Computed values

Task: estimate the DFT-PBEsol result for tetragonal BaTiO3 (P4mm).
Answer: V/N 13 A^3/atom
In experiments on BaTiO3 (P4mm), the volume is 12.85 Å³/atom (diffraction).

Q: What does PBE+D3(BJ) give for bromine at the selenium position (site 2 of 3) in trigonal Pt2SnSe6 (No. 164) (1 in 24)?
A: The a is 3.798 Å, the c-axis length is 15.83 Å, the average distance from the dopant site to its 3 nearest neighbors is 2.899 Å and the relative variation of the volume per atom is 1.570 %.

Q: What does DFT-r2SCAN give for neutral interstitial carbon in trigonal Nb6CN2 (No. 164) (36-atom cell)?
A: The density of states N(E) averaged over approximately EF ± 0.4 eV is 0.400 states/eV per atom.

Q: What does SevenNet-0 (machine-learned potential) give for orthorhombic MnCoAs2 (No. 31)?
A: The wavenumber of the lowest-lying optical phonon at the Brillouin zone centre (negative if imaginary) is 101.4 cm^-1.

Q: What does r2SCAN+SOC give for bismuth at the germanium position (site 1 of 2) in monoclinic Ti2GeSi3 (No. 3) (1 in 6) (remark: doubtful: it includes the strain energy of another functional's geometry)?
A: The substitution energy is 2.1 eV.

Q: What does HSE06@PBE give for a freestanding sheet of Sn3HfSe6S2?
A: The VBM depth below vacuum is 6.6 eV.

Task: estimate the DFT-PBE result for a (100)-oriented tetragonal WGeSi surface (No. 107) (4.9 Å film).
Answer: work function φ 4.8 eV

Task: estimate the DFT-PBE result for trigonal GaBP2 (No. 156).
Answer: transverse sound velocity vt of the polycrystalline aggregate 4.615 km/s and elastic-constant Debye temperature TD 601.2 K

Task: estimate the DFT-r2SCAN result for the (11-20) surface of Al2PAs (R3m) (5.9 Å film).
Answer: electron affinity χ 5.1 eV

Task: estimate the SCAN result for a freestanding sheet of BiSbTeSe2 (remark: doubtful: it includes the strain energy of another functional's geometry).
Answer: ΔEf -0.2 eV per atom

Task: estimate the r2SCAN+D3(BJ) result for monoclinic TiHf3S8 (No. 10).
Answer: average layer-to-layer distance 5.824 Å

Task: estimate the revPBE result for a (001) slab of WTa2Si6 (about 13 Å thick ({0001} on the underlying hexagonal axes), with Hf for the outermost Ta).
Answer: calculated electronic band gap 0.0 eV